According to HSE06 with spin–orbit coupling, holes in monazite-type CaSO4 (space group P21/c) (remark: The holes are so heavy that they may hop rather than move in bands, which the calculation assumes) has a Seebeck coefficient at 300 K (doping 1e+18 per cm³) of 747 μV/K, a Seebeck coefficient at 300 K (doping 1e+19 per cm³) of 549 μV/K, a Seebeck coefficient at 300 K (doping 1e+20 per cm³) of 351 μV/K and a Seebeck coefficient at 300 K (doping 1e+21 per cm³) of 161 μV/K. According to r²SCAN+U and HSE06, pseudobrookite ferric titanate has a static permittivity of 22.4. At the r²SCAN level, YZnF5 (space group C2/c, #15) shows a highest polar longitudinal frequency of 621 cm-1. According to r²SCAN, Na5Pr4Ge4O16F (space group I-4, #82) (at 300 K) has a lattice thermal conductivity (a) of 1.1 W/(m K), a lattice thermal conductivity (b) of 1.1 W/(m K) and a lattice thermal conductivity (c) of 1.5 W/(m K). According to r²SCAN, HfZr3O8 (space group P1, #1) has a highest mode slope of 3.2 cm-1/GPa, a highest mode Gruneisen parameter of 0.92, a least Gruneisen parameter of modes from 50 cm-1 of 0.7 and a bulk modulus of 209 GPa. At the r²SCAN+rVV10 level, BaRuCl6 (space group C2/c, #15) shows a vibrational free energy (50 K) of 31 meV/atom, a vibrational free energy (100 K) of 26 meV/atom, a vibrational free energy (200 K) of 5 meV/atom, a vibrational free energy (298 K) of -26 meV/atom, a vibrational free energy (600 K) of -166 meV/atom and a vibrational free energy (1000 K) of -410 meV/atom. At the r²SCAN level, α-cadmium diphosphide shows an electron Frohlich coupling of 0.356, an electron polaron binding of 8.7 meV, an electron polaron mass of 0.54 m_e, a hole Frohlich coupling of 0.384, a hole polaron binding of 9.3 meV and a hole polaron mass of 0.63 m_e. According to r²SCAN+U, CrSnSbO6 (space group P4_2nm, #102) (at 600 K) has a frequency below which heat is carried (50%) of 86 cm-1 and a frequency below which heat is carried (90%) of 203 cm-1. At the r²SCAN level, orthorhombic holmium aluminate shows a static permittivity of 16.0. At the r²SCAN level, chalcopyrite BeGeN2 (at 300 K) shows a median free path (heat carriers) of 260 nm, a median speed (heat carriers) of 4.9 km/s and a median lifetime (heat carriers) of 51 ps. At the r²SCAN+rVV10 level, tungsten diselenide (space group P-6m2, #187) (remark: without LO-TO splitting) shows a top optical phonon of 309 cm-1. As measured, WSe2 (P63/mmc) has a highest zone-centre phonon of 310 cm⁻¹ (resonant Raman scattering). At the r²SCAN level, NiPdSi (space group P-62m, #189) shows a resistivity at 300 K (a) of 19 μΩ cm and a resistivity at 300 K (c) of 16 μΩ cm. According to r²SCAN with spin–orbit coupling, holes in Y11Nb3O24 (space group P1, #1) (remark: The holes are so heavy that they may hop rather than move in bands, which the calculation assumes) has a Seebeck coefficient at 300 K (doping 1e+18 per cm³) of 742 μV/K, a Seebeck coefficient at 300 K (doping 1e+19 per cm³) of 543 μV/K, a Seebeck coefficient at 300 K (doping 1e+20 per cm³) of 345 μV/K and a Seebeck coefficient at 300 K (doping 1e+21 per cm³) of 143 μV/K. At the r²SCAN level, Li8NbO6 (space group P-1, #2) shows a rms displacement at 298 K (Li, a) of 0.111 Å, a rms displacement at 298 K (Li, b) of 0.114 Å, a rms displacement at 298 K (Li, c) of 0.107 Å, a rms displacement at 298 K (Nb, a) of 0.064 Å, a rms displacement at 298 K (Nb, b) of 0.060 Å and a rms displacement at 298 K (Nb, c) of 0.060 Å. At the r²SCAN level, TlCuZrS3 (space group Cmcm, #63) (at 300 K) shows a lattice thermal conductivity of 1.7 W/(m K), an isotopically pure lattice thermal conductivity of 1.7 W/(m K), a lattice thermal conductivity in 100 nm grains of 1.5 W/(m K), a lattice thermal diffusivity of 0.94 mm²/s, an isochoric heat capacity of 1.77 MJ/(m³ K) and a heat capacity weighted anharmonic linewidth percent of frequency of 5.2. According to r²SCAN+rVV10 and r²SCAN, wurtzite AlSb (space group P63mc) has a strongest infrared line of 316 cm-1, a strongest infrared line's intensity of 280 km/mol, a total infrared intensity of 443 km/mol and a highest polar longitudinal frequency of 337 cm-1. Measurements on AlSb (F-43m) find a zone-centre LO phonon of 339.6 cm⁻¹ (Raman). At the r²SCAN level, the S 2p core level of titanium disulfide (space group R-3m, #166) (reference: 2H-TaS2, in space group 194) shows a binding energy from the valence band top of 160.72 eV, a binding energy shift of -0.09 eV, an initial state part of the shift of -0.17 eV and a screening part of the shift of 0.08 eV. At the r²SCAN+rVV10 level, LaAgTeS (space group R-3m, #166) shows a calculated least direct gap of 2.12 eV and a calculated band gap with spin-orbit coupling of 1.71 eV. According to r²SCAN+U, Mg2NiNb2O8 (space group C2/c, #15) (at 300 K) has a cubic forces at classical thermal displacements percent of harmonic of 14, a four phonon percent of heat carrying phonons scattering of 6 and a tunnelling percent of conductivity of 10. According to r²SCAN+rVV10, RbFeSe2 (space group C2/c, #15) has a volume of 29.0 Å³/atom. At the r²SCAN level, Ca6TiO8 (space group Fm-3m, #225) (at 300 K) shows a frequency below which heat is carried in 100 nm grains (50%) of 106 cm-1 and a frequency below which heat is carried in 100 nm grains (90%) of 267 cm-1. At the r²SCAN level, Co2Al5 (space group P6_3/mmc, #194) shows a rms displacement along one axis at 0 K (Co) of 0.038 Å and a rms displacement along one axis at 0 K (Al) of 0.050 Å. According to r²SCAN, PrCrGe3 (space group P6_3/mmc, #194) (remark: may be too low, without LO-TO splitting) has a highest phonon frequency of 283 cm-1. At the r²SCAN level, olivine-type Mg2SiS4 (space group Pnma, #62) (at 300 K) shows a frequency below which heat is carried (50%) of 68 cm-1 and a frequency below which heat is carried (90%) of 164 cm-1.